Task: estimate the PBE result for GaNbTaO6 (space group P42nm) (at 7.5 GPa).
Answer: volume 11.1 Å³/atom

Task: estimate the PBEsol result for SrCd2As2 (space group P-3m1) (-2.4% biaxial strain in the (0001) plane).
Answer: lowest optical phonon at the zone centre (negative if imaginary) 61.76 cm⁻¹

Q: What does PBE give for NbW (space group I41/amd) ((110)-plane biaxial strain: -1%)?
A: The strain normal to the (110) plane is 1.154 %.

Experiment gives SSeSn (alloy, P-3m1) a band gap of 1.59 eV (nanostructure, diffuse reflectance).
Q: What does GW (G0W0 from PBE) give for Janus SSeSn (space group P3m1) (uniaxial strain ∥ [11-20]: +1.2%)?
A: The calculated band gap is 1.16 eV.

Q: What does PET-OMat-S (machine-learned potential) give for Bi2CrMn (space group P-3m1)?
A: The bulk modulus is 56 GPa.

Task: estimate the PBEsol result for Al3As2Ga2InP4 (space group P1).
Answer: volume 21.8 Å³/atom

Q: What does HSE06@PBE give for BaO6PbZr2 (space group Pmm2)?
A: The calculated band gap is 4.91 eV.

Task: estimate the MACE-MPA-0 (machine-learned potential) result for Fe5Co3B4 (space group Cm) (-1.6% biaxial strain in the (010) plane).
Answer: volume 8.7 Å³/atom

Task: estimate the SevenNet-l3i5+D3(BJ) (machine-learned potential) result for HfTiF8 (space group P2) (remark: without LO-TO splitting).
Answer: highest zone-center phonon frequency 756 cm-1

Task: estimate the LAK result for HgSe2Sn (space group P4/mmm) (1.5 GPa).
Answer: volume 26.6 Å³/atom

Q: What does PBEsol give for an atomically thin sheet of PbSe2Sn?
A: The calculated band gap is 1.01 eV.

Task: estimate the PBEsol result for Al4C5W (space group R-3m).
Answer: density 6.017 g/cm³, mean distance to the nearest neighbour 2.117 Å, lattice constant a 2.963 Å, lattice constant c 38.31 Å and mean distance from the Al site to its 6 nearest neighbours 2.133 Å

Task: estimate the PET-OMat-S (machine-learned potential) result for GaInSb2 (space group P3m1).
Answer: volume 33.4 Å³/atom

Experimentally, unstrained SiC (F-43m) has a volume of 10.35 Å³/atom (diffraction).
Task: estimate the MS2 result for 3C-silicon carbide ((001)-plane biaxial strain: -1%).
Answer: volume 10.2 Å³/atom

Q: What does LDA give for SnGe (space group F-43m) (-1.5% biaxial strain in the (001) plane)?
A: The density of states within about 0.2 eV of the Fermi level is 0.018 states/eV per atom, the energy relative to the unstrained cell is 3.883 meV/atom and the mean in-plane stress, positive in tension is -1.570 GPa.

Task: estimate the PBE+U result for RbTmCoF6 (space group Imma).
Answer: volume 18.9 Å³/atom

Task: estimate the PBE result for ordered In0.5Al1.5O3 (space group R3) (in the GaAl3O6 lattice).
Answer: shear modulus (Hill average) 129.3 GPa, Young's modulus (Hill average) 333.5 GPa, elastic constant C11 478.3 GPa, elastic constant C12 210.1 GPa and elastic constant C13 153.3 GPa

Experimentally, unstrained HfO2 (monoclinic, P21/c) has a band gap of 5.7 eV.
Task: estimate the HSE06@PBE result for m-hafnium oxide (ε_biax = +2% in the (001) plane, all other strains zero).
Answer: calculated band gap 5.78 eV

Q: What does WC give for Cr3Ge (space group Pm-3m)?
A: The density of states within about 0.2 eV of the Fermi level is 1.397 states/eV per atom and the mean Fermi velocity is 2.349 10⁵ m/s.

Task: estimate the LDA result for ordered Mg0.25Cd0.25Zn0.5O (space group Pm).
Answer: mean electron effective mass 0.14 m_e

Task: estimate the PBE+U result for Tl2MnGaF7 (space group Imma).
Answer: volume 16.6 Å³/atom

Q: What does WC give for ordered ZrSe0.75S0.25 (space group Pm-3m) (remark: doubtful)?
A: The density of states within about 0.2 eV of the Fermi level is 0.807 states/eV per atom.

Measurements on Rh3Ta (Pm-3m) find a volume of 14.38 Å³/atom (diffraction).
Task: estimate the LDA result for L12 Rh3Ta.
Answer: volume 14.0 Å³/atom

Q: What does MACE-MPA-0 (machine-learned potential) give for LaNbO6Sr2 (space group Amm2) (remark: without LO-TO splitting)?
A: The highest zone-center phonon frequency is 797 cm-1.